K3As11 (Pbcn): theory against experiment

### Volume
| source | value | notes |
|---|---|---|
| r2SCAN+rVV10 | 29.97 Å³/atom | calculated |
| experiment | 30.00 Å³/atom | diffraction |